With HSE06, we obtain for BaCoO2 (P3121) a theoretical band gap of 2.61 eV.
Calculations on wurtz-stannite Ag2HgGeS4 with HSE06 yield a theoretical band gap of 1.32 eV.
With HSE06, we obtain for Na(HF)2F·H2O (P-1) a theoretical band gap of 8.01 eV.
With HSE06, we obtain for Li2ZrBr6 (P-31c) a theoretical band gap of 3.64 eV.
Calculations on CsCdAuS2 (Cccm) with HSE06 yield a theoretical band gap of 3.09 eV. In the lab, CsCdAuS2 (orthorhombic) shows a band gap of 3.06 eV.
With r²SCAN, we obtain for LiNi5Si2 (R-3m) a theoretical band gap of 0.00 eV.
Calculations on Fe6O5Cl8 (Cm) with r2SCAN+U yield a theoretical band gap of 2.21 eV.
Calculations on Cs3PdBi (Cmcm) with HSE06 yield a theoretical band gap of 0.17 eV.
With DD-r2SCANH with spin-orbit coupling, we obtain for NaBiW2O8 (I-4) a theoretical band gap of 4.44 eV. In the lab, NaBiW2O8 (alloy, I41/a) shows a band gap of 3.5 eV (300 K, optical transmission).
With GW (G0W0@r2SCAN), we obtain for CsP3O8 (P1) (start: r²SCAN) a theoretical band gap of 8.96 eV.
With HSE06, we obtain for potassium trifluoroberyllate (P21) a theoretical band gap of 9.75 eV.
With PBE, we obtain for Mn3Nb6O11 (P-3m1) a theoretical band gap of 0.15 eV.
With HSEsol, we obtain for TlLaSe2 (P63/mmc) a theoretical band gap of 2.10 eV.
Calculations on KNa2Zn3Sb3 (R32) with HSEsol yield a theoretical band gap of 0.87 eV.
With HSE06, we obtain for NiSeS (Pca21) a theoretical band gap of 0.92 eV.
With r2SCAN+rVV10, we obtain for RbNiI3 (P63/mmc) a theoretical band gap of 1.45 eV.